| compound | symmetry | theory | remark | result | expt. |
|---|---|---|---|---|---|
| KAl₃S₂O₁₄H₆ | R3̄m | vdW-DF-cx | - | cell length a 7.019 Å; c 17.108 Å | a = 6.982, c = 17.32 Å (alunite) |
| Nd₃Te₄ | I4̄3d | PBE+D3 | - | ΔEf -1.47 eV per atom | - |
| YNi2B2C | I4/mmm | vdW-DF2 | - | V/N 11.5 Å³/atom | - |
| CeB₆ | Pm3̄m | LAK | - | ΔEf -0.57 eV per atom | formation enthalpy -351.46 kJ/mol (298 K) |
| sulvanite VCu₃S₄ | - | r2SCAN-L | - | cell length a 5.395 Å | a = 5.398 Å (cubic) |
| BeI₂ | I4₁/acd | HSEsol | - | ΔEf -0.68 eV per atom | BeI2 (phase not stated): formation enthalpy -0.665 eV/atom (298.15 K) |
| Pb₃B₃O₁₀N | Pnma | optB86b-vdW | - | V/N 13.6 Å³/atom | volume 13.46 Å³/atom (293 K, diffraction) |
| Ti₄AlN₃ MAX phase | - | SCAN | the same as without the splitting, since it is a metal in SCAN | NAC-corrected ω_max at Γ 614 cm-1 | - |